rhombohedral ZnFe2ReO6 [R3, no. 146]
functional: DFT (r2SCAN)
volume: 10.5 A^3/atom

orthorhombic La2HfO5 [Cmcm, no. 63]
functional: DFT (PBE)
volume: 14.9 A^3/atom

tetragonal V5N4 [I4/m, no. 87]
functional: DFT (r2SCAN)
volume: 9.5 A^3/atom

trigonal Li7In3O8 [P-3m1, no. 164]
functional: DFT (r2SCAN)
volume: 10.0 A^3/atom

tetragonal CsAgI3 [I4/mmm, no. 139]
functional: DFT (r2SCAN)
volume: 41.4 A^3/atom

monoclinic Na2(N3)F [C2/m, no. 12]
functional: DFT (r2SCAN)
volume: 13.0 A^3/atom

BaCoMnOSe2 [P21/m]
functional: DFT (r2SCAN)
volume: 23.1 A^3/atom

hexagonal BaZnSn [P-6m2, no. 187]
functional: DFT (r2SCAN)
volume: 31.7 A^3/atom
measured: BaZnSn (P63/mmc): volume 31.37 Å³/atom (diffraction)

monoclinic Cs2CrTiCl6 [C2/m, no. 12]
functional: r²SCAN+U
volume: 28.9 A^3/atom

monoclinic ZrCl4 [P2/c, no. 13]
functional: r²SCAN+rVV10
volume: 27.2 A^3/atom
measured: volume 27.82 Å³/atom (diffraction)

HfNF [Cc]
functional: DFT (r2SCAN)
volume: 14.2 A^3/atom

tetragonal Cs4PtCl2 [I4/mmm, no. 139]
functional: r²SCAN+rVV10
volume: 38.6 A^3/atom

hexagonal ScTl3 [P63/mmc, no. 194], nonmagnetic calculation
functional: DFT (r2SCAN)
volume: 25.2 A^3/atom

PNCl2 [Pna21]
functional: rev-vdW-DF2
volume: 21.8 A^3/atom
measured: PNCl2 (Pnma): volume 23.65 Å³/atom (diffraction)

antiperovskite Ti3InC
functional: DFT (r2SCAN)
volume: 15.2 A^3/atom

KHgBr3 [P213]
functional: DFT (r2SCAN)
volume: 41.4 A^3/atom

triclinic Cu5Ti2I13 [P1, no. 1]
functional: DFT (r2SCAN)
volume: 32.0 A^3/atom

HgInAlTe4 [I-4]
functional: hybrid DFT (HSE06)
volume: 34.3 A^3/atom

orthorhombic Zr3Co4Sn3 [Imm2, no. 44]
functional: r²SCAN+rVV10
volume: 17.4 A^3/atom

rhombohedral MgTiH6 [R-3m, no. 166]
functional: DFT (PBE)
volume: 6.1 A^3/atom

rhombohedral Cs3MgMn2Cl9 [R3m, no. 160]
functional: r²SCAN+U+rVV10
volume: 27.2 A^3/atom

monoclinic XeF4 [P21/c, no. 14]
functional: r²SCAN+D4
volume: 16.3 A^3/atom

rhombohedral Sr3ZnPtO6 [R-3c, no. 167]
functional: DFT (r2SCAN)
volume: 13.6 A^3/atom
measured: volume 13.65 Å³/atom (293 K, diffraction)

orthorhombic Mg2Co3Ni [Cmcm, no. 63]
functional: DFT (r2SCAN)
volume: 13.1 A^3/atom

orthorhombic Cs2PdAs2 [Cmcm, no. 63]
functional: DFT (r2SCAN)
volume: 34.4 A^3/atom

EuBeF4 [I41/amd]
functional: DFT (r2SCAN)
volume: 13.8 A^3/atom

tetragonal Ti3TaC4 [I4/mmm, no. 139]
functional: DFT (PBE)
volume: 10.4 A^3/atom

BaSrS2 [R-3m]
functional: HSEsol
volume: 29.2 A^3/atom

orthorhombic ScTiFe4Si4 [Pmc21, no. 26]
functional: DFT (r2SCAN)
volume: 12.7 A^3/atom

YNi2Ge2 [I4/mmm]
functional: DFT (PBE)
volume: 16.3 A^3/atom

Au2AlCrO4 [P-3m1]
functional: r²SCAN+U
volume: 11.6 A^3/atom

rhombohedral LuOCl [R-3m, no. 166]
functional: optB86b-vdW
volume: 18.3 A^3/atom